{"compound": "MgHgS2", "space_group": "P-4m2", "method": "r2SCAN", "remark": "without LO-TO splitting", "highest-frequency Γ mode without LO–TO splitting [1/cm]": 347}
{"compound": "lead tetroxide", "space_group": "No. 55", "measured": "Pb3O4 (minium, P42/mbc): highest zone-centre phonon = 548 cm⁻¹ (powder, 295 K, micro-Raman)", "method": "r2SCAN", "remark": "without LO-TO splitting", "highest-frequency Γ mode without LO–TO splitting [1/cm]": 516}
{"compound": "MgCrN2", "space_group": "No. 194", "method": "r2SCAN", "remark": "without LO-TO splitting", "highest-frequency Γ mode without LO–TO splitting [1/cm]": 807}
{"compound": "orthorhombic perovskite lead zirconium oxide", "space_group": "No. 55", "method": "r2SCAN", "remark": "without LO-TO splitting", "highest-frequency Γ mode without LO–TO splitting [1/cm]": 777}
{"compound": "CaFe4O6", "space_group": "No. 63", "method": "r²SCAN+U", "remark": "without LO-TO splitting", "highest-frequency Γ mode without LO–TO splitting [1/cm]": 677}
{"compound": "CsNdHgSe3", "space_group": "No. 63", "method": "r²SCAN+rVV10", "remark": "without LO-TO splitting", "highest-frequency Γ mode without LO–TO splitting [1/cm]": 191}
{"compound": "TeSeO4", "space_group": "No. 9", "method": "r2SCAN", "remark": "without LO-TO splitting", "highest-frequency Γ mode without LO–TO splitting [1/cm]": 825}
{"compound": "AgAl5S8", "space_group": "No. 216", "method": "r2SCAN", "remark": "without LO-TO splitting", "highest-frequency Γ mode without LO–TO splitting [1/cm]": 471}
{"compound": "AgCu2NbSe4", "space_group": "No. 111", "method": "r²SCAN+rVV10", "remark": "without LO-TO splitting", "highest-frequency Γ mode without LO–TO splitting [1/cm]": 308}
{"compound": "BaZrGe3O9", "space_group": "No. 188", "measured": "highest zone-centre phonon = 908 cm⁻¹ (powder, Raman)", "method": "r2SCAN", "remark": "without LO-TO splitting", "highest-frequency Γ mode without LO–TO splitting [1/cm]": 922}
{"compound": "MnSn2S4", "space_group": "Imma", "method": "r2SCAN", "remark": "has imaginary modes; without LO-TO splitting", "highest-frequency Γ mode without LO–TO splitting [1/cm]": 287}
{"compound": "Ba2Y2O5", "space_group": "C2/m", "method": "r2SCAN", "remark": "without LO-TO splitting", "highest-frequency Γ mode without LO–TO splitting [1/cm]": 511}
{"compound": "Sc4RuAl3", "space_group": "No. 123", "method": "r2SCAN", "remark": "without LO-TO splitting", "highest-frequency Γ mode without LO–TO splitting [1/cm]": 323}
{"compound": "Rb3In(IO3)6", "space_group": "P-1", "method": "r2SCAN", "remark": "without LO-TO splitting", "highest-frequency Γ mode without LO–TO splitting [1/cm]": 827}
{"compound": "Li6CuB4O10", "space_group": "P-1", "method": "r2SCAN", "remark": "without LO-TO splitting", "highest-frequency Γ mode without LO–TO splitting [1/cm]": 1518}
{"compound": "ZnSiAs2", "space_group": "R3m", "method": "r2SCAN", "remark": "without LO-TO splitting", "highest-frequency Γ mode without LO–TO splitting [1/cm]": 439}